Computed values

Compound & Symmetry & Case & Theory & Remark & Result & experiment \\
\hline
In₃PAs₂ & Imm2 & - & GGA-PBEsol & doubtful: it includes the strain energy of another functional's geometry & formation energy -0.19 eV/atom & - \\
NiBr₂ & - & two-dimensional crystal & GGA-PBEsol & - & net magnetic moment 0.67 μB/atom & - \\
TaSnS₄ & Cmmm & - & GGA-PBEsol & - & density of states within about 0.2 eV of the Fermi level 0.281 states/eV per atom & - \\
ordered PbSi₀.₅Ge₁.₅ & Cm & - & revPBE & - & density of states within about 0.2 eV of the Fermi level 0.103 states/eV per atom & - \\
Ga2TeSe & P-6m2 & at 2 GPa & HSE & - & computed band gap 0.94 eV & GaTe0.5Se0.5 (alloy, monoclinic, C2/m): band gap 1.8 eV (nanostructure, photoluminescence) \\
BeCdNCl & P3m1 & - & WC & - & mean electron effective mass 0.20 m_e & - \\
Ba₂Ag₂PBi & P-6m2 & - & GGA-PBEsol & doubtful & density of states within about 0.2 eV of the Fermi level 0.085 states/eV per atom & - \\
HfSn₃S₃Se₅ & Pm & -2.25% biaxial strain in the (001) plane, other dimensions held & r²SCAN0 & doubtful: the step to a band edge, which was taken from another method's bands, may not hold here & computed smallest direct gap 1.620 eV & - \\
VSn₂S₆ & P-3m1 & +2% biaxial strain in the (0001) plane & GGA-PBE & - & density of states within about 0.2 eV of the Fermi level 0.382 states/eV per atom; spin polarisation near the Fermi level 83.53 %; largest spin moment on one atom 1.287 μB & - \\
InBNAs & P3m1 & - & GGA-PBEsol & - & formation energy -0.10 eV/atom & - \\
zincblende Sn₀.₅Ge₀.₅ & - & - & rSCAN & - & volume 28.7 Å³/atom & - \\
Ga₅Al₂P₂As₅ & R3m & - & GGA-PBE & - & mean electron effective mass 0.06 m_e & - \\